Computed values

Task: estimate the DFT-LDA result for rhombohedral N1 Sr2 in R-3m.
Answer: atomic volume 27 A^3/atom

Task: estimate the GGA-PBE result for rhombohedral B1 Be2 F2 O3 Rb1 in R32.
Answer: calculated E_g 5.9 eV
In the lab, it shows an optical gap of 8.18 eV (UV absorption edge).

Q: What does HSE give for an ultrathin sheet of Ge1 S4 Sb2?
A: The calculated lowest direct band-gap energy E_dir is 0.646 eV.

Task: estimate the PBE+D3 result for orthorhombic Ge3 Na1 P3 in Pmc21.
Answer: calculated lowest direct band-gap energy E_dir 1.441 eV

Q: What does GGA-PBE give for tetragonal Co3 Mo2 Ni3 in P4mm?
A: The mass density is 9.604 g/cm^3, the average nearest-neighbor distance ⟨d_NN⟩ is 2.528 Å, the unit-cell parameter a is 3.608 Å, the c-axis length is 7.238 Å and the average nearest-neighbor distance at the 12-coordinate Mo site is 2.554 Å.

Q: What does r²SCAN give for orthorhombic Cr1 F5 Tl1 in Pmn21?
A: The net spin moment is 0.0 Bohr magnetons per atom.

Q: What does GGA-PBEsol give for trigonal Eu1 Ge1 P2 in P3m1 (remark: doubtful)?
A: The DOS within ~0.2 eV of E_F is 1.118 states/eV per atom and the spin polarization near the Fermi level is 75.03 %.

Task: estimate the DFT-LDA result for rhombohedral Al4 As4 In3 P3 in R3m (uniaxially strained by -0.8% along [0001]) (remark: doubtful: it includes the strain energy of another functional's geometry).
Answer: strain energy per atom -0.376 meV/atom

Task: estimate the DFT-LDA result for trigonal S5 Se3 Sn4 in P3m1 ((0001) biaxial strain, ε_∥ = +3%, ε_⊥ = 0).
Answer: effective mass of electrons 0.34 mₑ

Task: estimate the PET-OMat-S (machine-learned potential) result for FeSi-type OsSi.
Answer: lowest Γ-point phonon frequency excluding acoustic modes (imaginary reported as negative) 120.6 1/cm

Task: estimate the r²SCAN result for rhombohedral As2 Mo2 O1 in R-3m (uniaxially strained by +3% along [0001]) (remark: doubtful).
Answer: axial stress under uniaxial loading (tensile positive) 4.395 GPa

Task: estimate the PBE+U result for rhombohedral Bi1 Fe5 O8 in R-3m.
Answer: net spin moment 0.2 Bohr magnetons per atom